Simulation summary

[r2SCAN] cubic Cu₂GaSn [Fm3̄m]: V/N = 16 Å³/atom
[r2SCAN] orthorhombic Cd₃STe₂ [Imm2]: V/N = 32 Å³/atom
[r2SCAN] Pd5Au2 [C2/c]: V/N = 16 Å³/atom
[r2SCAN] TaNbN [P4/nmm]: V/N = 13 Å³/atom
[HSE06+D3] tetragonal BeTe₂Zn [P4̄m2]: V/N = 24 Å³/atom
[r2SCAN] monoclinic ordered Mg₀.₂₅Zn₀.₇₅O [Cm]: V/N = 12 Å³/atom
[r2SCAN] ilmenite-type manganese titanate: V/N = 11 Å³/atom; vs experiment: volume 10.89 Å³/atom (diffraction)
[r2SCAN+U] monoclinic CaF₂O₈P₂V₂ [C2]: V/N = 12 Å³/atom
[HSEsol] orthorhombic InS₃Sc [Cmc2₁]: V/N = 23 Å³/atom
[r2SCAN] 9R-barium germanate: V/N = 13 Å³/atom
[r2SCAN] tetragonal NiSb₂Ti₄ [I4/mcm]: V/N = 19 Å³/atom
[r2SCAN+U] orthorhombic AlFe₂O₇Sr₂Y [Ima2]: V/N = 13 Å³/atom
[r2SCAN] pyrochlore Lu₂O₇Ru₂: V/N = 12 Å³/atom
[r2SCAN+rVV10] monoclinic NbO₈Sb₃ [Pc]: V/N = 13 Å³/atom
[HSE06] cubic ordered Mg₀.₂₅Zn₀.₇₅Se [P4̄3m]: V/N = 24 Å³/atom
[r2SCAN] tetragonal CuNi₆Ti [P4/mmm]: V/N = 11 Å³/atom
[HSE06] orthorhombic BaMgO₅Y₂ [Pnma]: V/N = 14 Å³/atom
[r2SCAN] hexagonal Fe₃Ni₁₃ [P6̄m2]: V/N = 11 Å³/atom
[r2SCANh] Sr3W2O9 [C2/c]: V/N = 13 Å³/atom
[r2SCAN] monoclinic Pd₅Te₇ [C2/m]: V/N = 24 Å³/atom
[r2SCAN+rVV10] hexagonal Bi₃In₃Zr₁₀ [P6̄2m]: V/N = 23 Å³/atom
[r2SCAN] tetragonal Co₅FeGa₂ [I4/mmm]: V/N = 12 Å³/atom
[r2SCAN] beta-GaO(OH) [Pmn21]: V/N = 8 Å³/atom; vs experiment: GaO(OH) (Pnma): volume 8.19 Å³/atom (diffraction)
[r2SCAN] cubic NiZn₄ [P2₁3]: V/N = 13 Å³/atom